Calculations on naquite (iron monosilicide) with PBE yield a computed Eg^dir of 0.168 eV. Measurements on it find a smallest direct gap of 0.08 eV (single crystal, 4.2 K, infrared reflectivity and THz spectroscopy). With PBE0@PBE, we obtain for a thin film exposing the (001) face of stannic oxide (SnO2) (≈8-Å-thick layer) an electron affinity of 5.39 eV. Calculations on the (110) surface of NbTe4 (space group P4/mcc) (9.2 Å film) with PBE yield a vacuum work function of 3.92 eV. Calculations on BiZn(001) (space group Pbca, orthorhombic) (4.1 Å thin film) with PBEsol yield an average nearest-neighbor distance of 2.595 Å, a film thickness (nucleus to nucleus) of 2.351 Å and a minimum nearest-neighbour distance of 2.537 Å. Calculations on a neutral O interstitial in Ge3Si3N8 (space group R3) (28-atom cell, from the pure elements) with PBE yield an E_form of 0.81 eV. Calculations on B2 CoAl (space group Pm-3m) with LDA yield a V/N of 11.0 Å³ per atom. Calculations on Nb2SnV (space group Ama2, orthorhombic) with r²SCAN yield a V/N of 17.5 Å³ per atom. Calculations on C3Nb2Ta(10-10) (space group P-3m1, trigonal) (11.0 Å thin film) with PBE yield a vacuum work function of 4.06 eV. With PBE, we obtain for LiAg3C2O6 (space group P1) (remark: doubtful: it includes the strain energy of another functional's geometry) a formation energy from the elements of -0.99 eV atom⁻¹. Calculations on an atomically thin sheet of MoSSe (space group P-3m1, trigonal) (2-layer-thick film) with r2SCAN+rVV10 yield a valence band maximum below the vacuum level of 5.99 eV. With PBE, we obtain for a neutral Ge vacancy defect (site 1 of 2) in Ge2N8Si3Sn (space group Pm, monoclinic) (supercell of 28 atoms) a total spin moment ms of the cell of 4 Bohr magnetons and a maximum local spin moment of 0.673 Bohr magnetons. Calculations on an atomically thin sheet of tantalum(IV) sulfide (TaS2) with LDA (remark: doubtful) yield an electronic DOS in a window of about ±0.4 eV centered on the Fermi energy of 0.603 states/eV per atom.